First-principles data

formula & symmetry & case & functional & remark & result & measured \\
\hline
body-centered cubic Mo & - & - & MS2 & - & elastic stiffness coefficient c44 115.3 GPa; Poisson's ratio (Hill) 0.293; polycrystalline longitudinal elastic wave velocity v_l 6.677 km/s; aggregate shear-wave velocity V_S 3.612 km/s; Debye temperature (elastic) 480.7 K & C44 = 109 GPa (bcc, single crystal, 300 K), Poisson's ratio = 0.3 (bcc, polycrystal, from sound speeds), longitudinal speed of sound = 6475 m/s, or 6.475 km/s (293 K), transverse speed of sound = 3.489 km/s (bcc, polycrystal), Debye temperature = 450 K (compiled low-temperature limit) \\
CuNi2 & P-3m1 & - & PW91 & - & near-Fermi-level density of states (DOS, window half-width ≈ 0.4 eV) 1.193 states/eV per atom; near-E_F spin polarization -48.66 %; maximum spin magnetic moment on a single atom 0.670 μB & - \\
AlGaInP3 & P3m1 & - & revTPSS & - & calculated bandgap energy 1.20 eV & - \\
Ga3O6Sc & Cm & - & PBEsol & - & E_f -2.31 eV per atom & - \\
As4La3Pt3 & I-43d & - & AM05 & doubtful: it includes the strain energy of another functional's geometry & E_f -1.02 eV per atom & - \\
ordered W0.5Mo0.5O3 & P4/mmm & - & SCAN & - & calculated bandgap energy 0.17 eV & - \\
NbN & I41md & - & PET-OMAD-S+D3(BJ) (machine-learned potential) & - & average volume per atom 10.4 Å3/atom & NbN (Fm-3m): volume = 10.47 Å³/atom (diffraction) \\
Cl3K2Na & P-3m1 & +2.4% biaxial strain in the (0001) plane, other dimensions held & PBEsol & - & direction-averaged optical dielectric constant 2.355; orientationally averaged refractive index in the long-wavelength limit 1.534; birefringence Δn (n_e − n_o) 0.003 & - \\
Mn2PBr & P3m1 & - & PBE & not the ground state & near-Fermi-level density of states (DOS, window half-width ≈ 0.2 eV) 0.598 states/eV per atom; mean Fermi velocity ⟨v_F⟩ 2.180 10⁵ m/s; near-E_F spin polarization -63.65 %; maximum spin magnetic moment on a single atom 3.755 μB & - \\
Ge2BiSb3Te8 & - & sheet, +2.25% biaxial strain in its plane & r2SCAN & - & mean nearest-neighbour distance 2.972 Å; distance between the outermost atomic planes 11.04 Å; shortest Bi–X distance (X in the first shell) 3.107 Å; distance from Bi to its farthest first-shell neighbor 3.213 Å & - \\
HfTe8VZr2 & P3m1 & - & LDA & - & average volume per atom 26.9 Å3/atom & - \\
CdHgTe2 & P3m1 & - & PBEsol & - & average volume per atom 34.5 Å3/atom & - \\
CoAuCu2Sn4 & P3m1 & -1% uniaxial strain along [11-20] & PBE & - & calculated bandgap energy 0.00 eV & - \\
AlGaIn2O6 & R3 & - & SevenNet-0 (machine-learned potential) & - & elastic stiffness coefficient c44 62.33 GPa; Poisson's ratio (Hill) 0.324; polycrystalline longitudinal elastic wave velocity v_l 6.523 km/s; aggregate shear-wave velocity V_S 3.329 km/s; Debye temperature (elastic) 495.8 K & - \\
Co8NbTi3 & R3m & - & MACE-MPA-0 (machine-learned potential) & - & incompressibility 195 GPa & - \\
Ge3N4 & I-43d & - & PET-MAD-S 1.6 (machine-learned potential) & - & empirical Vickers hardness estimate 16.65 GPa; polycrystalline longitudinal elastic wave velocity v_l 7.809 km/s; aggregate shear-wave velocity V_S 4.367 km/s; Debye temperature (elastic) 646.1 K & Ge3N4 (Fd-3m): nanoindentation hardness = 31 GPa (polycrystal, nanoindentation) \\